Calculations on Cr (space group Im-3m) with PBE (remark: doubtful) yield an average volume per atom of 11.5 A^3/atom. Experimentally, it has a volume of 11.99 Å³/atom (diffraction).
With PET-OMAD-S (machine-learned potential), we obtain for orthorhombic Sr2ZnS3 (space group Pnma, no. 62) (+2.4% (001) biaxial strain) a strain energy per atom of 7.559 meV atom⁻¹ and an average in-plane stress (tensile positive) of 2.110 GPa.
With PET-OMat-S (machine-learned potential), we obtain for orthorhombic Sn4SSeTe2 (space group Pmm2, no. 25) an average volume per atom of 29.8 A^3/atom.
With GFN1-xTB (tight binding), we obtain for NbMoS4 (space group P-6m2) an average volume per atom of 17.0 A^3/atom.